Calculated properties

rSCAN predicts that Ta3Rh (Fm-3m) has an energy of formation of -0.22 eV per atom. LAK predicts that Pb3Sn3S2Se4 (P-3m1) (remark: doubtful: it includes the strain energy of another functional's geometry) has an energy of formation of -0.52 eV per atom. LAK gives Ir1 Pt1 Si2 (#31) (remark: doubtful: it includes the strain energy of another functional's geometry) an energy of formation of -0.71 eV per atom. PET-OMat-S+D3(BJ) (machine-learned potential) gives Hf2 Se8 Sn1 Zr1 (#156) an energy of formation of -1.10 eV per atom. OFR2 gives Al2 C1 Fe2 La2 (#12) an energy of formation of -0.32 eV per atom. vdW-DF-cx predicts that Ca1 Ge1 Ru2 Si1 (#107) has an energy of formation of -0.59 eV per atom. PET-MAD-S 1.6+D3(BJ) (machine-learned potential) gives BiSb3S4F4 (Pm) an energy of formation of -1.34 eV per atom. LAK predicts that Al2 Ga1 In1 P4 (#38) (remark: doubtful: it includes the strain energy of another functional's geometry) has an energy of formation of -0.61 eV per atom. r2SCAN meta-GGA gives In1 Rb2 Sb1 Te4 (#10) an energy of formation of -0.68 eV per atom. r2SCAN meta-GGA gives Al3 N1 P2 (#186) an energy of formation of -0.72 eV per atom. BEEF-vdW gives Au2 Y1 (#139) an energy of formation of -0.84 eV per atom. In the lab, it shows a formation enthalpy of -253.8 kJ/mol (high-temperature direct synthesis calorimetry). r2SCAN meta-GGA gives CrSi2-type TaGe2 an energy of formation of -0.20 eV per atom.